When Pr2Br5 [P2_1/m] is calculated with r2SCAN+rVV10, the electron mass (along b) is 0.84 m_e, the electron mass (at 6° from [10−1]) is 3.1 m_e and the electron mass (at 23° from [101]) is 19 m_e. We ran r2SCAN+rVV10 on NH4Gd(C2O4)2·H2O [P2/c] and found that its electron mass (at 9° from the normal to the bc plane) is 1.8 m_e, its electron mass (at 9° from c) is 2.9 m_e and its electron mass (along b) is 6.5 m_e. We ran r2SCAN+U on W2O2(PO4)(P2O7) [P-1] and found that its electron mass (along a) is 2.3 m_e and its electron mass (at 5° from c) is 25 m_e. When α-NaNH2 [Fddd] is calculated with r2SCAN meta-GGA, the electron mass (along b) is 0.39 m_e, the electron mass (along a) is 0.50 m_e and the electron mass (along c) is 0.54 m_e. We ran r2SCAN+rVV10 on Pr(HPO3)(H2PO2)·2H2O [P2_12_12_1] and found that its electron mass (along a) is 0.85 m_e and its electron mass (along b) is 2.6 m_e. When TiNbSbO6 [P-1] is calculated with r2SCAN meta-GGA, the electron mass (at 27° from [011]) is 2.4 m_e, the electron mass (at 10° from a) is 3.1 m_e and the electron mass (at 12° from [01−1]) is 6.2 m_e. We ran r2SCAN meta-GGA on Na3Li2IO6 [C2/m] and found that its electron mass (at 18° from [101]) is 0.50 m_e, its electron mass (along b) is 0.54 m_e and its electron mass (at 14° from [10−1]) is 0.67 m_e. When SrCaZnSbAs [Cmc21] is calculated with r2SCAN+rVV10, the electron mass (along b) is 0.16 m_e, the electron mass (along a) is 0.19 m_e and the electron mass (along c) is 0.21 m_e. We ran r2SCAN meta-GGA on Li2CuNbS4 [Pmn2_1] and found that its electron mass (along c) is 1.3 m_e, its electron mass (along a) is 2.1 m_e and its electron mass (along b) is 5.1 m_e. When RaPb2P2 [R-3m] is calculated with r2SCAN+rVV10, the electron mass (in the ab plane) is 0.13 m_e and the electron mass (along c) is 0.69 m_e. When GdMoO4Br [P-1] is calculated with r2SCAN meta-GGA, the electron mass (at 13° from [101]) is 1.3 m_e, the electron mass (at 11° from [110]) is 2.1 m_e and the electron mass (at 19° from [1−10]) is 2.3 m_e. When CaGa2Te4 [I422] is calculated with r2SCAN+rVV10, the electron mass (in the ab plane) is 0.21 m_e and the electron mass (along c) is 0.20 m_e. When RbAuBr2Cl [C2/m] is calculated with r2SCAN+rVV10, the electron mass (along c) is 0.069 m_e and the electron mass (along b) is 0.21 m_e. When K3BiPu2Te6 [C2/m] is calculated with r2SCAN+rVV10, the electron mass (along a) is 4.5 m_e. We ran r2SCAN+rVV10 on Cs3InI4 [Cmmm] and found that its electron mass (along c) is 0.33 m_e, its electron mass (along a) is 0.70 m_e and its electron mass (along b) is 6.9 m_e. When Gd3BiO4Cl4 [Amm2] is calculated with r2SCAN meta-GGA, the electron mass (along a) is 3.4 m_e and the electron mass (along b) is 3.9 m_e. When C6H5N3O [P2_1/c] is calculated with r2SCAN+rVV10, the electron mass (at 8° from a) is 1.1 m_e, the electron mass (at 8° from the normal to the ab plane) is 4.7 m_e and the electron mass (along b) is 8.6 m_e. We ran r2SCAN+rVV10 on Rb2TeI2Br4 [I4/m] and found that its electron mass (in the ab plane) is 0.69 m_e and its electron mass (along c) is 0.36 m_e. When Mg2TcN3 [P-1] is calculated with r2SCAN meta-GGA, the electron mass (at 11° from [101]) is 1.6 m_e, the electron mass (at 27° from [1−1−1]) is 2.8 m_e and the electron mass (at 21° from [11−1]) is 5.0 m_e. When GeSb2Te4 [R3m] is calculated with r2SCAN+rVV10, the electron mass (in the ab plane) is 0.16 m_e and the electron mass (along c) is 1.1 m_e. When Rb2CuAuO4 [Amm2] is calculated with r2SCAN meta-GGA, the electron mass (along a) is 0.96 m_e, the electron mass (along c) is 4.1 m_e and the electron mass (along b) is 6.1 m_e. We ran r2SCAN meta-GGA on Ag2Zn2F7 [P-1] and found that its electron mass (at 5° from [1−10]) is 2.2 m_e, its electron mass (along c) is 16 m_e and its electron mass (at 11° from [110]) is 44 m_e. We ran r2SCAN meta-GGA on KAlH2 [Cmcm] and found that its electron mass (along c) is 0.12 m_e, its electron mass (along a) is 0.76 m_e and its electron mass (along b) is 1.6 m_e. As measured, InS (Pnnm) has an electron mass of 0.4 m_e (orthorhombic). We ran r2SCAN meta-GGA on InS [Pnnm] and found that its electron mass (along b) is 0.23 m_e, its electron mass (along c) is 0.51 m_e and its electron mass (along a) is 0.75 m_e. We ran r2SCAN meta-GGA on BaCoCm2S5 [I4/mcm] and found that its electron mass (in the ab plane) is 1.9 m_e and its electron mass (along c) is 0.54 m_e. When NpBr3Cl [Pmma] is calculated with r2SCAN+rVV10, the electron mass (along b) is 6.0 m_e. We ran r2SCAN meta-GGA on Y3AsO6 [Cmc21] and found that its electron mass (along a) is 1.8 m_e, its electron mass (along b) is 2.4 m_e and its electron mass (along c) is 4.7 m_e. We ran r2SCAN+rVV10 on Ba8Bi4H2O [I4/mmm] and found that its electron mass (in the ab plane) is 0.19 m_e and its electron mass (along c) is 2.1 m_e. We ran r2SCAN+U+rVV10 on Cu2CoF8 [P-1] and found that its electron mass (at 8° from [10−1]) is 19 m_e and its electron mass (at 9° from the normal to the ac plane) is 26 m_e. We ran r2SCAN+U on Cs3SrNi2F9 [P-3m1] and found that its electron mass (in the ab plane) is 18 m_e. In the lab, SrTiO3 (Pm-3m) shows an electron mass of 1.5 mₑ (a cyclotron mass, at a low temperature, by quantum oscillations, on electron-doped single crystals). We ran r2SCAN meta-GGA on SrTiO3 [R-3] and found that its electron mass (in the ab plane) is 4.6 m_e and its electron mass (along c) is 18 m_e. We ran r2SCAN meta-GGA on CsRbMgPb [Ama2] and found that its electron mass (along a) is 0.12 m_e, its electron mass (along c) is 0.14 m_e and its electron mass (along b) is 0.16 m_e.